Relaxed structures from a DFT study of Bi on Sb's site in GaSb (F-43m)

They can include metastable forms and reference structures, such as a clean host or a free molecule. Learned potentials proposed many of the starting structures, and made any amorphous part.

A periodic cell (BiGa27Sb26), relaxed in r2SCAN+rVV10:
54
Lattice="9.157 0 -9.157 0 9.157 -9.157 9.157 9.157 0" pbc="T T T"
Bi 10.684 10.679 -16.788
Sb 13.743 13.744 -16.786
Sb 16.782 16.783 -16.786
Sb 10.684 7.628 -13.726
Sb 7.625 10.687 -13.728
Sb 13.744 10.688 -13.729
Sb 10.688 13.743 -13.734
Sb 16.79 13.738 -13.736
Sb 13.737 16.791 -13.735
Ga 6.106 6.106 -12.21
Ga 9.159 9.163 -12.208
Ga 12.21 12.213 -12.208
Sb 10.68 4.588 -10.689
Sb 7.629 7.636 -10.686
Sb 13.74 7.632 -10.685
Sb 4.585 10.687 -10.691
Sb 10.686 10.686 -10.682
Sb 16.784 10.689 -10.689
Sb 7.632 13.739 -10.684
Sb 13.737 13.739 -10.682
Sb 10.686 16.782 -10.691
Ga 6.105 3.054 -9.155
Ga 3.052 6.106 -9.155
Ga 9.157 6.112 -9.159
Ga 6.105 9.162 -9.158
Ga 12.214 9.16 -9.159
Ga 9.158 12.213 -9.159
Sb 7.628 4.588 -7.635
Sb 4.588 7.626 -7.631
Sb 10.685 7.635 -7.634
Sb 7.635 10.685 -7.633
Sb 13.737 10.685 -7.63
Sb 10.684 13.736 -7.63
Ga 6.106 0.004 -6.103
Ga 3.054 3.055 -6.104
Ga 9.131 3.082 -6.08
Ga 0.004 6.107 -6.105
Ga 6.108 6.104 -6.107
Ga 12.211 6.111 -6.108
Ga 3.086 9.128 -6.071
Ga 9.158 9.157 -6.105
Ga 6.109 12.21 -6.107
Sb 4.58 4.582 -4.579
Sb 7.632 7.631 -4.579
Sb 10.685 10.684 -4.581
Ga 3.053 0.004 -3.053
Ga 0.003 3.053 -3.055
Ga 6.105 3.056 -3.052
Ga 3.054 6.106 -3.052
Ga 9.161 6.104 -3.055
Ga 6.109 9.16 -3.053
Ga 3.077 3.085 -0.026
Ga 6.106 6.107 0.001
Ga 9.126 9.126 -0.033

A periodic cell (BiGa64Sb63), relaxed in r2SCAN+rVV10:
128
Lattice="-12.2093 0 12.2093 0 12.2093 12.2093 -12.2093 12.2093 0" pbc="T T T"
Ga -6.104 6.104 0.001
Ga -3.053 0 3.053
Ga -6.103 3.052 3.053
Ga -0.034 3.085 3.085
Ga -9.156 6.105 3.053
Ga -3.058 6.109 3.054
Ga -6.099 9.15 3.053
Ga -9.121 12.172 3.088
Sb -4.578 4.581 4.58
Sb -7.63 7.633 4.579
Sb -10.683 10.673 4.588
Sb -13.746 13.737 4.589
Ga -6.104 0 6.105
Ga -9.157 3.052 6.106
Ga -3.059 3.052 6.11
Ga -12.208 6.104 6.105
Ga -6.105 6.104 6.105
Ga -0.001 6.108 6.109
Ga -15.262 9.157 6.105
Ga -9.156 9.15 6.11
Ga -3.052 9.157 6.105
Ga -12.209 12.208 6.105
Ga -6.1 12.209 6.109
Ga -9.157 15.261 6.106
Sb -7.63 4.58 7.631
Sb -10.684 7.632 7.632
Sb -4.578 7.632 7.631
Sb -13.736 10.685 7.632
Sb -7.63 10.684 7.63
Sb -16.788 13.736 7.631
Sb -10.683 13.737 7.631
Sb -13.737 16.789 7.63
Ga -9.156 0 9.156
Ga -12.21 3.052 9.155
Ga -6.1 3.052 9.152
Ga -15.261 6.105 9.158
Ga -9.156 6.109 9.152
Ga -3.052 6.104 9.157
Ga 0 9.149 9.151
Ga -18.313 9.156 9.157
Ga -12.209 9.156 9.157
Ga -6.105 9.156 9.157
Ga -15.262 12.21 9.157
Ga -9.156 12.209 9.156
Ga -3.058 12.208 9.152
Ga -12.21 15.262 9.156
Ga -6.105 15.261 9.157
Ga -9.157 18.314 9.157
Sb -10.683 4.589 10.673
Sb -13.735 7.633 10.684
Sb -7.63 7.631 10.683
Sb -16.787 10.684 10.682
Sb -10.682 10.685 10.683
Sb -4.577 10.683 10.683
Sb -19.83 13.736 10.674
Sb -13.735 13.738 10.683
Sb -7.63 13.736 10.684
Sb -16.789 16.79 10.682
Sb -10.684 16.79 10.684
Sb -13.736 19.843 10.683
Ga -9.125 3.085 12.176
Ga -12.209 6.104 12.21
Ga -6.1 6.108 12.209
Ga -3.059 9.15 12.21
Ga -15.262 9.157 12.21
Ga -9.156 9.156 12.209
Ga -18.313 12.208 12.209
Ga -12.21 12.209 12.209
Ga -6.104 12.208 12.209
Ga -0.037 12.171 12.172
Ga -15.263 15.262 12.209
Ga -9.157 15.261 12.209
Ga -3.054 15.261 12.209
Ga -12.21 18.315 12.209
Ga -9.157 21.364 12.209
Sb -13.747 4.59 13.736
Sb -16.787 7.632 13.735
Sb -10.683 7.632 13.735
Sb -19.83 10.673 13.735
Sb -13.736 10.684 13.736
Sb -7.63 10.684 13.735
Bi -22.893 13.734 13.735
Sb -16.788 13.737 13.736
Sb -10.683 13.737 13.736
Sb -4.578 13.737 13.735
Sb -19.831 16.799 13.736
Sb -13.735 16.789 13.735
Sb -7.631 16.789 13.737
Sb -16.789 19.841 13.737
Sb -10.683 19.842 13.736
Sb -13.746 22.883 13.736
Ga -9.157 6.104 15.262
Ga -12.21 9.155 15.262
Ga -6.105 9.156 15.262
Ga -15.262 12.208 15.262
Ga -9.157 12.209 15.262
Ga -18.313 15.262 15.261
Ga -12.209 15.261 15.262
Ga -15.262 18.313 15.261
Ga -12.21 21.363 15.262
Sb -13.736 7.632 16.789
Sb -16.789 10.684 16.789
Sb -10.683 10.684 16.788
Sb -19.831 13.738 16.796
Sb -13.735 13.736 16.788
Sb -7.631 13.737 16.788
Sb -22.892 16.799 16.799
Sb -16.787 16.79 16.788
Sb -10.682 16.789 16.788
Sb -19.841 19.842 16.788
Sb -13.736 19.84 16.79
Sb -16.788 22.894 16.788
Ga -9.157 9.156 18.314
Ga -12.21 12.208 18.315
Ga -15.262 15.261 18.314
Ga -18.314 18.314 18.314
Sb -13.736 10.683 19.842
Sb -16.788 13.737 19.84
Sb -10.684 13.737 19.841
Sb -19.84 16.79 19.841
Sb -13.736 16.79 19.839
Sb -22.891 19.841 19.839
Sb -16.788 19.841 19.84
Sb -19.839 22.894 19.839
Sb -13.745 13.737 22.882
Sb -16.789 16.79 22.892
Sb -19.839 19.84 22.892
Sb -22.892 22.883 22.882

A periodic cell (BiGa27Sb26), relaxed in HSE06:
54
Lattice="9.157 0 -9.157 0 9.157 -9.157 9.157 9.157 0" pbc="T T T"
Bi 10.684 10.679 -16.788
Sb 13.743 13.744 -16.786
Sb 16.782 16.783 -16.786
Sb 10.684 7.628 -13.726
Sb 7.625 10.687 -13.728
Sb 13.744 10.688 -13.729
Sb 10.688 13.743 -13.734
Sb 16.79 13.738 -13.736
Sb 13.737 16.791 -13.735
Ga 6.106 6.106 -12.21
Ga 9.159 9.163 -12.208
Ga 12.21 12.213 -12.208
Sb 10.68 4.588 -10.689
Sb 7.629 7.636 -10.686
Sb 13.74 7.632 -10.685
Sb 4.585 10.687 -10.691
Sb 10.686 10.686 -10.682
Sb 16.784 10.689 -10.689
Sb 7.632 13.739 -10.684
Sb 13.737 13.739 -10.682
Sb 10.686 16.782 -10.691
Ga 6.105 3.054 -9.155
Ga 3.052 6.106 -9.155
Ga 9.157 6.112 -9.159
Ga 6.105 9.162 -9.158
Ga 12.214 9.16 -9.159
Ga 9.158 12.213 -9.159
Sb 7.628 4.588 -7.635
Sb 4.588 7.626 -7.631
Sb 10.685 7.635 -7.634
Sb 7.635 10.685 -7.633
Sb 13.737 10.685 -7.63
Sb 10.684 13.736 -7.63
Ga 6.106 0.004 -6.103
Ga 3.054 3.055 -6.104
Ga 9.131 3.082 -6.08
Ga 0.004 6.107 -6.105
Ga 6.108 6.104 -6.107
Ga 12.211 6.111 -6.108
Ga 3.086 9.128 -6.071
Ga 9.158 9.157 -6.105
Ga 6.109 12.21 -6.107
Sb 4.58 4.582 -4.579
Sb 7.632 7.631 -4.579
Sb 10.685 10.684 -4.581
Ga 3.053 0.004 -3.053
Ga 0.003 3.053 -3.055
Ga 6.105 3.056 -3.052
Ga 3.054 6.106 -3.052
Ga 9.161 6.104 -3.055
Ga 6.109 9.16 -3.053
Ga 3.077 3.085 -0.026
Ga 6.106 6.107 0.001
Ga 9.126 9.126 -0.033

A periodic cell (BiGa27Sb26), relaxed in DD-RSH-CAM:
54
Lattice="9.157 0 -9.157 0 9.157 -9.157 9.157 9.157 0" pbc="T T T"
Bi 10.684 10.679 -16.788
Sb 13.743 13.744 -16.786
Sb 16.782 16.783 -16.786
Sb 10.684 7.628 -13.726
Sb 7.625 10.687 -13.728
Sb 13.744 10.688 -13.729
Sb 10.688 13.743 -13.734
Sb 16.79 13.738 -13.736
Sb 13.737 16.791 -13.735
Ga 6.106 6.106 -12.21
Ga 9.159 9.163 -12.208
Ga 12.21 12.213 -12.208
Sb 10.68 4.588 -10.689
Sb 7.629 7.636 -10.686
Sb 13.74 7.632 -10.685
Sb 4.585 10.687 -10.691
Sb 10.686 10.686 -10.682
Sb 16.784 10.689 -10.689
Sb 7.632 13.739 -10.684
Sb 13.737 13.739 -10.682
Sb 10.686 16.782 -10.691
Ga 6.105 3.054 -9.155
Ga 3.052 6.106 -9.155
Ga 9.157 6.112 -9.159
Ga 6.105 9.162 -9.158
Ga 12.214 9.16 -9.159
Ga 9.158 12.213 -9.159
Sb 7.628 4.588 -7.635
Sb 4.588 7.626 -7.631
Sb 10.685 7.635 -7.634
Sb 7.635 10.685 -7.633
Sb 13.737 10.685 -7.63
Sb 10.684 13.736 -7.63
Ga 6.106 0.004 -6.103
Ga 3.054 3.055 -6.104
Ga 9.131 3.082 -6.08
Ga 0.004 6.107 -6.105
Ga 6.108 6.104 -6.107
Ga 12.211 6.111 -6.108
Ga 3.086 9.128 -6.071
Ga 9.158 9.157 -6.105
Ga 6.109 12.21 -6.107
Sb 4.58 4.582 -4.579
Sb 7.632 7.631 -4.579
Sb 10.685 10.684 -4.581
Ga 3.053 0.004 -3.053
Ga 0.003 3.053 -3.055
Ga 6.105 3.056 -3.052
Ga 3.054 6.106 -3.052
Ga 9.161 6.104 -3.055
Ga 6.109 9.16 -3.053
Ga 3.077 3.085 -0.026
Ga 6.106 6.107 0.001
Ga 9.126 9.126 -0.033
